Simulation summary

Calculations on yttrium tungsten selenide (Y6WSe12) in R-3 with PET-OMAD-S (machine-learned potential) yield a bulk elastic modulus of 54 GPa. Calculations on Fe14AlPb in Cmmm (on the lattice of Fe14AlGe) with r2SCAN (remark: doubtful) yield a bulk elastic modulus of 192 GPa. Calculations on intermetallic Pt5Ag in Cmmm with SevenNet-l3i5 (machine-learned potential) yield a bulk elastic modulus of 214 GPa. Calculations on intermetallic ScCo2Ga4 in R-3m with MACE-MPA-0 (machine-learned potential) yield a bulk elastic modulus of 107 GPa. Calculations on purple plague (AuAl2) in Fm-3m with r2SCAN+D4 yield a bulk elastic modulus of 123 GPa. With MACE-MPA-0+D3(BJ) (machine-learned potential), we obtain for gold aluminum gallium oxide (Au2AlGaO4) in R-3m a bulk elastic modulus of 161 GPa. With MACE-MPA-0 (machine-learned potential), we obtain for Pt2PbSn in Fdd2 a bulk elastic modulus of 101 GPa. With PET-OMat-S (machine-learned potential), we obtain for tin silicide (SnSi5) in P2/c a bulk elastic modulus of 75 GPa. With PBEsol, we obtain for rock-salt HfN in Fm-3m a bulk elastic modulus of 292 GPa. When it is measured, the bulk modulus is 306 GPa (rock salt). With SevenNet-l3i5 (machine-learned potential), we obtain for CdTiTeO6 in P-31m a bulk elastic modulus of 59 GPa. With PET-OMat-S (machine-learned potential), we obtain for Li2Ta2Se3S in P3m1 a bulk elastic modulus of 73 GPa. Calculations on intermetallic CaCdSn in P6_3/mmc with r2SCAN yield a bulk elastic modulus of 37 GPa. With MACE-MPA-0 (machine-learned potential), we obtain for beryllium copper lead selenide (BeCu2PbSe4) in Ama2 a bulk elastic modulus of 53 GPa. With EAM (force field), we obtain for intermetallic MoAu3Ni in C2/c a bulk elastic modulus of 152 GPa. With PBEsol, we obtain for intermetallic PtZn in Pmmn a bulk elastic modulus of 192 GPa. Calculations on gold nickel indium antimonide (AuNi2InSb) in P3m1 with HSE06 yield a bulk elastic modulus of 126 GPa. Calculations on 2H-silicon carbide in P6_3mc with PBEsol yield a bulk elastic modulus of 223 GPa. Experiment gives SiC (phase not stated) a bulk modulus of 227 GPa. With r2SCAN, we obtain for Ag2MnSiSSe3 in Cm a bulk elastic modulus of 57 GPa. Calculations on Fe9Al2In in P-3m1 with MACE-MPA-0 (machine-learned potential) yield a bulk elastic modulus of 140 GPa. Calculations on intermetallic Ag7Pb in Fm-3m with vdW-DF-C09 yield a bulk elastic modulus of 99 GPa. With r2SCAN, we obtain for CoSi (cobalt monosilicide) in C2/m a bulk elastic modulus of 214 GPa. Measurements on CoSi (P213) find a bulk modulus of 207 GPa. With MACE-MPA-0 (machine-learned potential), we obtain for TiPtGa in P63/mmc a bulk elastic modulus of 158 GPa. With r2SCAN, we obtain for intermetallic TiTaIrNi5 in Pmm2 a bulk elastic modulus of 239 GPa. Calculations on cobalt nickel germanide (CoNi2Ge) in P4/mmm with PET-OMat-S (machine-learned potential) yield a bulk elastic modulus of 195 GPa. With MACE-MPA-0 (machine-learned potential), we obtain for yttrium tantalum selenide (Y3TaSe7) in Cmcm a bulk elastic modulus of 52 GPa. Calculations on wurtzite CdTe in P63mc with PET-OMat-S+D3(BJ) (machine-learned potential) yield a bulk elastic modulus of 41 GPa. In experiments on CdTe (zincblende, F-43m), the bulk modulus is 42.5 GPa (ultrasonic). Calculations on Ru4Cu2NiAl7 in C2/m with PBEsol yield a bulk elastic modulus of 186 GPa. With PET-MAD-S 1.6 (machine-learned potential), we obtain for intermetallic AgAu4PdSn2 in Pmm2 a bulk elastic modulus of 103 GPa. With HSE06, we obtain for lithium magnesium platinum arsenide (LiMgPtAs) in F-43m a bulk elastic modulus of 101 GPa. With MACE-MPA-0 (machine-learned potential), we obtain for Zn3SeTe2 in C2/c a bulk elastic modulus of 36 GPa. Calculations on magnesium zirconium telluride (MgZrTe2) in P6_3/mmc with PET-OMat-S (machine-learned potential) yield a bulk elastic modulus of 60 GPa. With PBEsol, we obtain for HfRuGe in P-6m2 (on the lattice of NbRuGe) a bulk elastic modulus of 251 GPa.